monoclinic Ag$_6$TeS$_2$ (space group C2/c); r2SCAN; theoretical band-gap energy 0.52 eV
monoclinic Na$_2$Fe(CO$_3$)(PO$_4$) (space group P2$_1$/m); HSE06; theoretical band-gap energy 3.57 eV
cubic FrAgCl3 (space group Pm-3m); r2SCAN+rVV10; theoretical band-gap energy 0.00 eV
trigonal TlAgCeCl$_6$ (space group P$\bar{3}$1c); HSE06; theoretical band-gap energy 1.74 eV
monoclinic C$_6$H$_{14}$Mo$_2$N$_2$O$_8$S$_4$Zn (space group P2$_1$); HSE06; theoretical band-gap energy 3.68 eV
tetragonal LiCeBi$_2$ (space group P4/nmm); r2SCAN+rVV10; theoretical band-gap energy 0.00 eV
Hf4AuC2S (space group P-6m2); r2SCAN; theoretical band-gap energy 0.00 eV
tetragonal InSn$_4$S$_5$ (space group I4/m); r2SCAN; theoretical band-gap energy 0.00 eV
cubic Mo$_6$Mn$_6$C (space group Fd$\bar{3}$m); r2SCAN; theoretical band-gap energy 0.00 eV
tetragonal Cu$_3$GaSe$_4$ (space group I$\bar{4}$2m); r2SCAN; theoretical band-gap energy 0.00 eV
Ca2GeTe4 (space group Pnma); HSE06; theoretical band-gap energy 1.53 eV
cubic ordered Hg$_{0.125}$Cd$_{0.875}$Te (space group F$\bar{4}$3m); GW (G0W0 from r2SCAN); theoretical band-gap energy 1.45 eV
monoclinic SrAu$_2$BiSb (space group P2$_1$/m); HSE06; theoretical band-gap energy 0.00 eV
monoclinic SrTeF$_6$ (space group C2/m); r2SCAN; theoretical band-gap energy 4.01 eV
hexagonal InAlSe$_3$ (space group P6$_1$); HSE06; theoretical band-gap energy 2.63 eV
orthorhombic Cd$_2$ZnSe$_3$ (space group Imm2); GW (G0W0 from r2SCAN); theoretical band-gap energy 1.91 eV [observed: Cd2ZnSe3 (alloy, P63mc): band gap 1.99 eV (295 K, photoluminescence)]